According to RPBE, Ba3C (P6_3/mcm) ((0001)-plane biaxial strain: +1%) has a volume of 46 Å³/atom.

According to PBEsol, Mg2Pb (Fm-3m) has a volume of 26 Å³/atom. When Mg2Pb (Fm-3m) is measured, the volume is 26.62 Å³/atom (diffraction).

At the PET-OMat-S (machine-learned potential) level, BePb2SrTi (P4/nmm) ((001)-plane biaxial strain: +1.5%) shows a volume of 25 Å³/atom.

According to PET-OMat-S (machine-learned potential), chalcopyrite CdGeAs2 (I-42d) has a volume of 26 Å³/atom.

At the r2SCAN level, GeSi10Sn (Cm) ((100)-plane biaxial strain: -3%) shows a volume of 20 Å³/atom.

At the Tersoff (force field) level, high quartz (O2Si) ((10-10)-plane biaxial strain: +0.75%) shows a volume of 14 Å³/atom. As measured, unstrained O2Si (P6222) has a volume of 13.23 Å³/atom (diffraction).

At the PBE level, NW (P6_3mc) (at p = 8 GPa) shows a volume of 12 Å³/atom. In the lab, NW (P-6m2) at ambient pressure shows a volume of 10.23 Å³/atom (diffraction).

According to r²SCAN+rVV10, hexagonal CsMgCl3 (P63/mmc) has a volume of 27 Å³/atom.

According to PET-MAD-S 1.6 (machine-learned potential), ferroelectric LiTaO3 (R3c) has a volume of 10 Å³/atom. Measurements on it find a volume of 10.56 Å³/atom (diffraction).

According to PET-OMat-S (machine-learned potential), BeCo3O4 (I-42m) (remark: not the ground state) has a volume of 11 Å³/atom.

According to PBEsol, GeNi3Pd3Si2 (P-6) has a volume of 13 Å³/atom.

According to PBE+U, EuLaAu7 (R-3m) has a volume of 22 Å³/atom.

According to PBEsol, CdCl6Cs2Pb (P4/mmm) has a volume of 32 Å³/atom.

According to PBE, Hf3NbO8 (P-4m2) has a volume of 11 Å³/atom.

According to PET-OMat-S (machine-learned potential), Li3Fe3PdO8 (R-3m) has a volume of 10 Å³/atom.

According to PBE+D3(BJ), trigonal Se (at p = 1 GPa) has a volume of 23 Å³/atom. Measurements on Se (P3121) at ambient pressure find a volume of 26.10 Å³/atom (diffraction).